Q: What does r2SCAN meta-GGA give for CLiN (Pnma)?
A: The density of states effective mass for electrons is 1.3 m_0, the CB effective density of states at 300 K is 3.8e+19 cm⁻³, the spacing of the two lowest CBs is 0.80 eV, the hole effective mass mh* is 8.8 m_0, the m*_DOS,h is 19 m_0 and the 300 K effective density of valence-band states NV is 2e+21 cm⁻³.

Task: estimate the r2SCAN meta-GGA result for AuBa₃ (Pnma) (remark: elastically unstable).
Answer: elastic stiffness C44 -0.7 GPa, elastic stiffness C55 9.9 GPa and elastic stiffness C66 7.3 GPa

Q: What does r2SCAN meta-GGA give for Nb₂Ti (I4/mmm)?
A: The perceptual lightness L* is 79, the CIELAB a* is 3, the CIE 1976 b* coordinate is 1 and the metric chroma C*ab is 4.

Q: What does r2SCAN+rVV10 give for C₃₀H₁₈N₄O₆ (P1)?
A: The formation energy is -0.04 eV per atom.

Task: estimate the r2SCAN meta-GGA result for Mg₃SSe₂ (Immm).
Answer: hydrostatic pressure coefficient of the energy gap 27.5 meV/GPa, calculated hydrostatic deformation potential of the gap (dE_g/dlnV) -1.92 eV, calculated dE_g^dir/d ln V -2.16 eV and modulus of hydrostatic compression 70.0 GPa

Q: What does r2SCAN meta-GGA give for Cu₂PdSn (Pmmn)?
A: The volume-normalized absorption cross section of a small nanosphere in water (400–700 nm) is 24 μm²/μm³ and the volume-normalized absorption cross section of a small nanosphere in water (700–1350 nm) is 3.0 μm²/μm³.

Q: What does r2SCAN meta-GGA give for Bi₂MoSc₆ (P6̄2m)?
A: The minimum Sc–Mo interatomic distance is 2.74 angstrom and the minimum Sc–Bi interatomic distance is 3.04 angstrom.

Q: What does r2SCAN meta-GGA give for Cr₃NZn₂ (P4₁32)?
A: The modulus of rigidity is 94.6 GPa, the Young's modulus is 229 GPa, the Poisson's ratio ν is 0.21, the theoretical density is 6.92 g cm⁻³, the modulus of hydrostatic compression is 131 GPa and the AU is 0.01.

Q: What does r2SCAN meta-GGA give for Bi2CrO6 (P42/mnm)?
A: The oxygen 2p occupation number per atom is 4.9 and the occupied O 2p band centre relative to EF is -3.82 eV.

Q: What does r2SCAN meta-GGA give for Cu₂SeTe₂Zr (C2/m)?
A: The elastic stiffness C46 is 1.8 GPa.

Q: What does r2SCAN meta-GGA give for InLa₂Rh (Pnma)?
A: The mean interband ε″ (800–2500 nm) is 34.

When C8H12Cu2O8P2 (P21/c) is measured, the volume is 9.40 Å³/atom (90 K, diffraction).
Task: estimate the r2SCAN+rVV10 result for C₈H₁₂Cu₂O₈P₂ (P2₁/c).
Answer: atomic volume 9.2 Å3/atom